Calculated properties

Sn4SiGe3O16 (Pmm2); PBE; hole mass (harmonic mean over directions) 1.482 m_e; energy of mixing from SnGeO4 and SnSiO4 in the I41md structure 4.180 meV/atom
α-lithium aluminium oxide, neutral aluminum vacancy (V_{Al}), relative to the pure elements, supercell of 28 atoms; r2SCAN+D4 (remark: doubtful: it includes the strain energy of another functional's geometry); formation energy 12.59 eV
sinoite (disilicon dinitride oxide), (010) slab, 11.1 Å slab; MACE-MPA-0+D3(BJ) (machine-learned potential); surface energy 2.24 J/m2
Mg3Ti2O7 (Cmc21), vanadium at the titanium position, 25% V substitution; r2SCAN; lattice constant a 17.61 Å; lattice constant b 5.119 Å; lattice constant c 5.316 Å; mean distance from the doped site to its 6 nearest neighbours 1.935 Å; change in volume per atom -0.793 %
TiSe (titanium(II) selenide) (Pnma), (001) slab, 6.3 Å slab; PW91; work function 4.05 eV
Hf3Mo2WN6 (P3); MACE-MPA-0 (machine-learned potential); bulk modulus 240 GPa
BiSbSeTe2, silicon at the antimony position (Si_{Sb}) in a sheet, 1 out of 4; LAK (remark: doubtful); electron affinity 4.41 eV
Co4SiGe3 (Cm); PBEsol; volume 12.5 Å³/atom
(001)-oriented rocksalt hafnium(III) nitride surface, 11.4 Å slab; rVV10; computed band gap 0.00 eV [experiment: bulk HfN (Fm-3m): band gap = 0 eV (a metal, no gap)]
MoSSe (P-6m2), neutral Mo-on-Se antisite, 24-atom cell; rev-vdW-DF2; net spin moment of the cell 2.002 μB; largest spin moment on one atom 1.480 μB
CoNiGeSi3, (11-20) thin film, ca. 8 Å thick, outermost cobalt exchanged for platinum; PBEsol; work function 4.78 eV
antifluorite Li2Se (Fm-3m), (110) surface, 12.8 Å film; r2SCAN (remark: doubtful); shortest distance between two atoms 2.496 Å
TaVN2 (P-6); revTPSS (remark: doubtful: it includes the strain energy of another functional's geometry); formation energy -1.11 eV/atom
(110)-oriented NiCuSi surface (F-43m), 7.6 Å slab; PBEsol; density of states within about 0.2 eV of the Fermi level 0.438 states/eV per atom
TiGeSi (C2/c); RPBE; density of states within about 0.2 eV of the Fermi level 0.354 states/eV per atom
Al3BP4 (P-43m); PBEsol; volume 18.1 Å³/atom
Pb2NiWO6 (Fm-3m); SCAN; magnetic moment 0.20 μB/atom
MgHgZnTe3 (P3m1), neutral antisite magnesium on the zinc sublattice (Mg_{Zn}), 24-atom simulation cell; PBEsol; mean outward shift of the defect site's first shell of neighbours 0.106 Å; largest shift of a host atom 0.110 Å
GeTe, sheet; HSE06; electron affinity 3.28 eV
Mg2Zn2H5F3 (Cm); PET-MAD-S 1.6 (machine-learned potential) (remark: doubtful: the cell and its end members may not have kept one structure); energy of mixing from MgZnF4 and MgZnH4 in the P-421m structure 0.071 meV/atom
(100)-oriented BAl2P2As surface (Imm2), 3.7 Å slab; r2SCAN; electron affinity 3.80 eV
Sc3InAlN5 (R3m), neutral scandium vacancy (V_{Sc}) (site 3 of 3), 30-atom simulation cell; PBE; mean outward shift of the defect site's first shell of neighbours 0.151 Å; largest shift of a host atom 0.169 Å
pyrochroite H2MnO2 (P-3m1); HSE06 (remark: not the ground state); magnetic moment 1.00 μB/atom
Ga4SeS5 (P1); PBE+D4; electron effective mass 0.21 m_e